{"compound": "Gd2(CN2)NI", "space_group": "Cmmm", "method": "r2SCAN meta-GGA", "me* [m_0]": 0.85}
{"compound": "CsCa2Br5", "space_group": "Immm", "method": "HSE06 hybrid DFT", "theoretical minimum direct band gap [eV]": 5.32, "theoretical E_gap with SO coupling [eV]": 5.11}
{"compound": "Ta2Si (ditantalum silicide)", "space_group": "Pnma, No. 62", "method": "r2SCAN meta-GGA", "ε″ (interband, 0.5 eV)": 57, "ε″ (interband, 0.75 eV)": 45, "ε″ (interband, 1 eV)": 41, "ε″ (interband, 1.25 eV)": 32, "ε″ (interband, 1.5 eV)": 27, "ε″ (interband, 2 eV)": 24}
{"compound": "Y2Au", "space_group": "Pnma, No. 62", "observed": "volume = 26.05 Å³/atom (293 K, diffraction)", "method": "r2SCAN meta-GGA", "atomic volume [Å³/atom]": 26.4}
{"compound": "TbYSi2O7", "space_group": "C2, No. 5", "method": "r2SCAN meta-GGA", "effective electron mass at 24° to the c direction [m_0]": 0.51, "effective electron mass at 2° to the [101] direction [m_0]": 0.56, "electron effective mass me* along the b direction [m_0]": 0.60}
{"compound": "UMo2O8", "space_group": "Pban, No. 50", "method": "r²SCAN+U", "formation enthalpy [eV per atom]": -2.45}
{"compound": "Sr2Au4Zn3Bi", "space_group": "P-4m2, No. 115", "method": "r2SCAN meta-GGA", "formation enthalpy [eV per atom]": -0.52}
{"compound": "KTlSO4", "space_group": "P21/m, No. 11", "method": "r2SCAN meta-GGA", "S–O nearest-neighbor distance [Å]": 1.48, "K–O nearest-neighbor distance [Å]": 2.69, "Tl–O nearest-neighbor distance [Å]": 2.84}
{"compound": "Zr3CBi", "space_group": "Cmmm", "method": "r2SCAN meta-GGA", "Bi 6p orbital occupancy per atom": 3.7, "Bi 6p-band center vs. EF (occupied states) [eV]": -3.42}
{"compound": "HfZr4N6", "space_group": "Cmcm, No. 63", "method": "r2SCAN meta-GGA", "PDOS(EF) of hafnium 5d orbitals per eV per atom of Hf": 0.17, "PDOS(EF) of zirconium 4d orbitals per eV per atom of Zr": 0.47, "PDOS(EF) of nitrogen 2p orbitals per eV per atom of N": 0.089}
{"compound": "Ca3Rh2Ga4", "space_group": "C2/m, No. 12", "method": "r2SCAN meta-GGA", "hyperbolic bandwidth [eV]": 0.00, "absorptive part ε2 of the interband dielectric function averaged from 800 to 2500 nm": 36}
{"compound": "KSrScCl6", "space_group": "P-31c", "method": "r²SCAN+rVV10", "K 3p orbital occupancy per atom": 6.0, "VBM-referenced center of mass of the occupied K 3p partial DOS [eV]": -10.90, "Sc 3d orbital occupancy per atom": 1.5, "Cl 3p orbital occupancy per atom": 5.6, "VBM-referenced center of mass of the occupied Cl 3p partial DOS [eV]": -1.09}